compound & space group & case & functional & result & lab value \\
\hline
Co$_{10}$CuNi & P3m1 & (0001) biaxial strain, ε$_{∥}$ = +1.6%, ε$_{⊥}$ = 0 & PBE & largest local magnetic moment (spin contribution) 1.792 μB; average in-plane stress (tensile positive) 7.213 GPa & - \\
MgO$_{3}$V & Cmcm & - & vdW-DF & largest local magnetic moment (spin contribution) 0.983 μB & - \\
Fe$_{2}$S$_{4}$Zn & Fd$\bar{3}$m & - & PBEsol & largest local magnetic moment (spin contribution) 0.941 μB & - \\
Fe$_{5}$HfLa$_{3}$O$_{14}$ & P321 & - & PBE+U & largest local magnetic moment (spin contribution) 4.230 μB & - \\
CeGa$_{3}$Pt & I$\bar{4}$m2 & - & PW91 & largest local magnetic moment (spin contribution) 0.492 μB & - \\
Li$_{2}$NiO$_{8}$W$_{2}$ & P$\bar{1}$ & - & PBEsol & largest local magnetic moment (spin contribution) 1.520 μB & ordered moment 1.8 μB (triclinic, for Ni, 1.5 K, neutron powder diffraction) \\
As$_{2}$MnO$_{6}$ & P$\bar{3}$1m & -2.4% axial strain in the [11$\bar{2}$0] direction & PBE & largest local magnetic moment (spin contribution) 4.518 μB; total energy per atom referenced to zero strain 5.132 meV/atom; σ$_{uniaxial}$ (tensile > 0) -6.086 GPa & - \\
BaBiFeO$_{6}$Pb & F$\bar{4}$3m & magnetic ordering: ferromagnetic & PBEsol & largest local magnetic moment (spin contribution) 2.462 μB & - \\
CdLi$_{2}$Mn$_{3}$O$_{8}$ & R$\bar{3}$m & - & r²SCAN & largest local magnetic moment (spin contribution) 2.584 μB & - \\
Au$_{2}$Gd$_{2}$Ir$_{15}$ & R$\bar{3}$m & - & PBE+U & largest local magnetic moment (spin contribution) 6.880 μB & - \\
CdCo$_{3}$O$_{4}$ & P3m1 & - & revPBE & largest local magnetic moment (spin contribution) 2.493 μB & - \\
FeV2P2O10 & P21/c & - & PBE+U & largest local magnetic moment (spin contribution) 3.740 μB & - \\
B2 GaNi & Pm$\bar{3}$m & fixed NiAl cell & revTPSS & largest local magnetic moment (spin contribution) 0.000 μB; Voigt-Reuss-Hill Poisson ratio ν$_{VRH}$ 0.363 & - \\
ClCrP & - & two-dimensional structure, uniaxially strained in-plane by +3%, normal to a shortest lattice vector, remaining dimensions unchanged & WC & largest local magnetic moment (spin contribution) 2.381 μB; total energy per atom referenced to zero strain 5.400 meV/atom; σ$_{2D}$ (uniaxial, tensile positive) 1.654 N/m & - \\
Al$_{16}$Gd$_{6}$Ir$_{7}$ & Fm$\bar{3}$m & - & PBE+U & largest local magnetic moment (spin contribution) 6.950 μB & - \\
Co$_{4}$O$_{7}$Si & P6$_{3}$ & - & r²SCAN & largest local magnetic moment (spin contribution) 2.780 μB & - \\